RhRuHf2 in No. 225
functional: r²SCAN+D3(BJ)+SOC
electronic density of states near the Fermi level (within about 0.2 eV): 0.760 states/eV per atom
mean Fermi velocity ⟨v_F⟩: 4.153 10⁵ m/s

HfS3 in P21/m
functional: HSE06+D3
atomic volume: 20.6 Å³/atom

AgLiIn2Se4 in I-4
functional: PET-OMat-S (machine-learned potential)
remark: without LO-TO splitting
highest phonon wavenumber at q = 0 (without LO–TO splitting): 307 cm^-1

Fr2MoAgI6 in Fm-3m
functional: B1WC
net magnetization: 0.30 Bohr magnetons per atom

TiAl3-type Pd3Ta, uniaxial strain ∥ [100]: +3.6%, transverse dimensions constant
functional: PBEsol
remark: without LO-TO splitting
highest phonon wavenumber at q = 0 (without LO–TO splitting): 198 cm^-1

TiHfSe4 in No. 4
functional: SevenNet-0+D3(BJ) (machine-learned potential)
polycrystalline transverse sound velocity: 1.796 km/s
elastic Debye temperature θ_D: 217.2 K

GaAs in No. 136, +3.6% (001) biaxial strain, out-of-plane dimension fixed
functional: LDA
remark: without LO-TO splitting
highest phonon wavenumber at q = 0 (without LO–TO splitting): 263 cm^-1
measured: unstrained GaAs (F-43m): highest zone-centre phonon = 267.5 cm⁻¹ (zone-centre TO phonon)

K5H4Cl in No. 71
functional: SevenNet-0 (machine-learned potential)
B_0: 17 GPa

CdZnHfSc in No. 99
functional: r2SCAN
crystal density: 8.495 g/cc
mean nearest-neighbour (NN) spacing: 2.901 Å
a: 3.285 Å
c lattice constant: 7.266 Å
mean distance between the cadmium site and the 12 closest atoms: 3.123 Å

Al3Ga5N7As in No. 156
functional: MACE-MPA-0 (machine-learned potential)
heat of formation: -0.67 eV per atom

Al3PtCo2 in No. 123
functional: MACE-MPA-0 (machine-learned potential)
remark: doubtful: it relaxed to a cell whose proportions differ from the given one's by over 8%
lowest zone-center optical phonon frequency (negative if imaginary): 88.13 cm^-1

CuCdOS in No. 129, +1.5% isotropic strain within the (100) plane
functional: HSE06
electronic density of states near the Fermi level (within about 0.2 eV): 0.160 states/eV per atom
elastic strain energy: 1.838 meV per atom
average in-plane stress (tensile positive): 1.130 GPa

BaCrNiAs2 in I-4m2, at 8 GPa
functional: r2SCAN
remark: doubtful; without LO-TO splitting
highest phonon wavenumber at q = 0 (without LO–TO splitting): 320 cm^-1

Sn3Si5 in No. 160
functional: MGGAC
theoretical energy gap: 0.00 eV

CuTa2 in No. 139, at the lattice parameters of Ta2Pt
functional: PET-OMat-S (machine-learned potential)
remark: without LO-TO splitting
highest phonon wavenumber at q = 0 (without LO–TO splitting): 163 cm^-1

Ga3Au6Nb2Ta in No. 65
functional: HSE03
atomic volume: 17.1 Å³/atom

Bi2Ba2O2S3 in No. 12
functional: HSE06
a: 13.70 Å
unit-cell edge length b: 4.070 Å
c lattice constant: 9.893 Å
crystal density: 6.065 g/cc
mean nearest-neighbour (NN) spacing: 2.429 Å
∠(a, c) of the conventional cell: 125.4 °

PbB2SnO6 in No. 148, ε_[0001] = +3%, uniaxial
functional: r²SCAN0+SOC
theoretical smallest direct gap: 6.239 eV

Cs3FrI4 in No. 65
functional: HSE06
B_0: 9 GPa

Sn2HfSe6 in No. 148, at p = 2 GPa
functional: HSE06+D3(BJ)
theoretical energy gap: 0.50 eV

Pb2CdSnS4 in R-3m
functional: LDA
remark: doubtful: it includes the strain energy of another functional's geometry
heat of formation: -0.57 eV per atom

Ni2YP2 in No. 164, at the lattice parameters of ScNi2P2
functional: PBEsol
ρ(300 K): 19.1 micro-ohm cm

ZnHgCd2Te4 in No. 6
functional: Stillinger-Weber (force field)
B_0: 45 GPa

AlCu5Hf in No. 123
functional: HSE12s
theoretical energy gap: 0.00 eV

HfScO2 in No. 194, at the lattice parameters of ScHfN2
functional: r2SCAN
electronic density of states near the Fermi level (within about 0.2 eV): 0.429 states/eV per atom

BeHg2CdTe4 in No. 82
functional: PBEsol
CBM effective mass: 0.04 m0

CdZn3Mg2S2Se4 in No. 1
functional: DD-RSH-CAM
theoretical smallest direct gap: 3.517 eV

Al4Ir6VTa in No. 139, uniaxial strain ∥ [001]: +2.4%, transverse dimensions constant
functional: PBEsol
electronic density of states near the Fermi level (within about 0.4 eV): 0.389 states/eV per atom
elastic strain energy: 9.028 meV per atom
uniaxial stress σ (positive in tension): 8.565 GPa

Sn3NiCo2 in No. 12
functional: PBEsol
heat of formation: 0.02 eV per atom

OsKF6 in No. 166
functional: HSE12
remark: doubtful
CBM effective mass: 5.92 m0

BeO in No. 136, +2% isotropic strain within the (110) plane
functional: GW (G0W0@r²SCAN)
theoretical smallest direct gap: 9.972 eV
measured: unstrained BeO (P63mc): band gap = 10.6 eV

NbAlPb2O6 in No. 87
functional: Hartree-Fock
theoretical energy gap: 11.32 eV